Calculated properties

[DFT-PBE] BiAsO4 (space group I41/a), -2% biaxial strain in the (001) plane: lattice constant a = 5.056 Å, lattice constant c = 12.14 Å, density = 7.448 g/cm³, mean distance to the nearest neighbour = 1.839 Å, shortest distance from Bi to its first shell of neighbours = 2.396 Å, longest distance from Bi to its first shell of neighbours = 2.557 Å [experiment: unstrained BiAsO4 (H0_4 type, I41/a): a = 5.09, c = 11.71 Å; unstrained BiAsO4 (tetrarooseveltite, scheelite type, I41/a): density = 7.64 g/cm³ (from X-ray cell)]
[DFT (r2SCAN)] Zn2Ge (space group Fm-3m): density of states within about 0.2 eV of the Fermi level = 0.177 states/eV per atom, mean Fermi velocity = 10.44 10⁵ m/s, shear modulus (Hill average) = 21.66 GPa, Young's modulus (Hill average) = 59.22 GPa, elastic constant C11 = 92.72 GPa, elastic constant C12 = 64.86 GPa
[DFT (r2SCAN)] B2 RuAl (space group Pm-3m), -3% biaxial strain in the (001) plane: volume = 12.8 Å³/atom [experiment: unstrained RuAl (Pm-3m): volume = 13.39 Å³/atom (diffraction)]
[SevenNet-0 (machine-learned potential)] rocksalt vanadium monohydride: formation energy = -0.21 eV/atom
[DFT (r2SCAN)] monoclinic Sc5InN6 (space group P2/m), +2% axial strain along [010] at fixed cross-section: hole mass (harmonic mean over directions) = 0.476 m_e, energy relative to the unstrained cell = 5.979 meV/atom, uniaxial stress, positive in tension = 8.093 GPa
[PBEsol+U] HfTi3O8 (space group C222): electron effective mass = 0.73 m_e
[DFT (LDA)] monoclinic Sc2GaN3 (space group C2/m): theoretical smallest direct gap = 1.002 eV
[LDA (VWN)] rhombohedral PbCdSSe (space group R3m), (0001) biaxial strain, ε = +3%: theoretical smallest direct gap = 0.923 eV
[GW (G0W0 from PBE)] tetragonal SnSiC2 (space group P-4m2), +1.6% uniaxial deformation along [100]: theoretical smallest direct gap = 2.474 eV
[DFT-PBE] KFeSSe (space group Cc), +3.6% biaxial strain in the (001) plane (remark: not the ground state): longest distance from Se to its first shell of neighbours = 2.349 Å, strain normal to the (001) plane = -1.221 %
[DFT-PBEsol] tetragonal Al2PAs (space group P-4m2), -1% uniaxial deformation along [110] (remark: doubtful): mean electronic relative permittivity = 8.909
[DFT (r2SCAN)] tetragonal RbInClBr (space group P4mm): hole mass (harmonic mean over directions) = 1.206 m_e
[DFT-PBE] rhombohedral CuGaTi2O6 (space group R3) (remark: doubtful): electron effective mass = 2.94 m_e
[SevenNet-l3i5 (machine-learned potential)] hexagonal Zr2Al3C4 (space group P63/mmc): formation energy = -0.52 eV/atom
[GW (G0W0 from LDA)] wurtzite boron nitride, +1% uniaxial deformation along [0001]: theoretical smallest direct gap = 10.34 eV [experiment: BN (hexagonal (layered), P63/mmc): smallest direct gap = 6.42 eV (film, 300 K, photocurrent excitation spectroscopy)]
[DFT-PBE] rhombohedral potassium niobate (space group R3m), -1.6% uniaxial deformation along [11-20]: lattice constant c = 7.076 Å, density = 4.468 g/cm³, mean distance to the nearest neighbour = 2.066 Å, shortest distance from O to its first shell of neighbours = 1.855 Å, longest distance from O to its first shell of neighbours = 1.922 Å, mean transverse strain = 0.725 % [experiment: unstrained KNbO3 (perovskite type): density = 4.62 g/cm³ (X-ray cell volume)]
[PET-OMAD-S (machine-learned potential)] rhombohedral Nb3W3Al2 (space group R32): bulk modulus = 191 GPa
[DFT-PBEsol] tetragonal CdAlGaS4 (space group I-4), (110) biaxial strain, ε = -3%: hole mass (harmonic mean over directions) = 0.463 m_e, energy relative to the unstrained cell = 10.89 meV/atom, mean in-plane stress, positive in tension = -2.552 GPa
[MACE-MPA-0 (machine-learned potential)] Pt2Si3 (space group P63/mmc), -2.25% biaxial strain in the (0001) plane: lowest optical phonon at the zone centre (negative if imaginary) = 46.14 cm⁻¹
[DFT-PBEsol] rhombohedral cesium germanium iodide: formation energy = -1.03 eV/atom
[DFT-PBEsol] orthorhombic Mg3PAs (space group Pmm2), (001) biaxial strain, ε_∥ = +3%, ε_⊥ = 0: lowest optical phonon at the zone centre (negative if imaginary) = 101.3 cm⁻¹
[DFT-PBEsol] trigonal VSiC2 (space group P3m1): formation energy = 0.08 eV/atom
[SevenNet-0 (machine-learned potential)] Ge3Si7 (space group Cm), +3% shear strain between [001] and [010]: energy relative to the unstrained cell = 2.096 meV/atom, shear stress = 1.060 GPa
[DFT-PBE] cubic potassium antimonide (space group Fm-3m), at 4 GPa: electron effective mass = 0.16 m_e